PBE+D3 gives magnesium monoxide a volume of 9.6 Å³ per atom. In the lab, it shows a volume of 9.34 Å³/atom (diffraction).

DFT (PBEsol) gives half-Heusler hafnium nickel stannide (F$\bar{4}$3m, no. 216) a polycrystalline P-wave velocity of 4.856 km s⁻¹, a shear sound speed (polycrystalline) of 2.804 km s⁻¹ and a θ$_{D}$ from the mean sound velocity of 351.6 K.

DFT (PBE) predicts that AlB2-type vanadium diboride (P6/mmm, no. 191) has a density of electronic states g(E) within roughly 0.4 eV on either side of the Fermi level of 0.407 states/eV per atom.

GFN1-xTB (tight binding) gives GeSi$_{3}$ (R3m, no. 160) a volume of 22.5 Å³ per atom.

DFT (PBEsol) gives AuCuIn$_{2}$ (P$\bar{3}$m1, no. 164) an E$_{f}$ of -0.12 eV atom⁻¹.

optB88-vdW gives CsCl-type ruthenium monoaluminide (biaxially strained by +0.8% in the (001) plane) a density of electronic states g(E) within roughly 0.2 eV on either side of the Fermi level of 0.827 states/eV per atom, a mean Fermi speed of 5.337 10⁵ m/s, an orientationally averaged unscreened plasma frequency of 7.675 eV, an ab-plane unscreened plasma frequency of 7.652 eV, a free-carrier plasma energy in the c direction of 7.721 eV and a (ρλ)_avg over directions of 5.640 10⁻¹⁶ Ω m².

AM05 gives rock-salt NbC (Fm-3m) a volume of 10.9 Å³ per atom. Measurements on it find a volume of 11.16 Å³/atom (diffraction).

DFT (PBEsol) gives RhIrAl$_{2}$ (P4/mmm, no. 123) (at the lattice parameters of RhNiAl$_{2}$) an electron-phonon resistivity at 300 K of 4.8 μΩ-cm.

DFT (PBE) gives antifluorite disodium telluride (pressure: 2 GPa) a theoretical min. direct gap of 2.272 eV.

hybrid DFT (HSE06) gives SnSi3 (P-4m2) (+0.75% biaxial strain in the (001) plane) a theoretical min. direct gap of 1.059 eV.

DFT (PBEsol) gives PtAg (R-3m) (on the lattice of PtCu) a theoretical energy gap of 0.00 eV.

DFT (PBEsol) predicts that WTaC2 (Pmm2) has a volume of 10.8 Å³ per atom.

rev-vdW-DF2 gives purple plague (gold dialuminide) a volume of 18.3 Å³ per atom. Experimentally, AuAl2 (Fm-3m) has a volume of 18.00 Å³/atom (diffraction).

DFT (r2SCAN) gives Pt$_{2}$Cu$_{3}$ (P$\bar{3}$m1, no. 164) an orientationally averaged unscreened plasma frequency of 3.902 eV, an ab-plane unscreened plasma frequency of 2.959 eV, a free-carrier plasma energy in the c direction of 5.307 eV, a (ρλ)_avg over directions of 15.99 10⁻¹⁶ Ω m², a basal-plane resistivity scaling figure of merit (ρ$_{0λ}$) of 19.80 10⁻¹⁶ Ω m² and a ρλ product along [001] of 11.55 10⁻¹⁶ Ω m².

AM05 gives WRu2Al (Fm-3m) (remark: without LO-TO splitting) a highest Γ-point phonon frequency of 324 cm-1.

optB88-vdW predicts that rock-salt tantalum(IV) carbide (Fm$\bar{3}$m, no. 225) has a density of electronic states g(E) within roughly 0.2 eV on either side of the Fermi level of 0.317 states/eV per atom and a mean Fermi speed of 9.551 10⁵ m/s.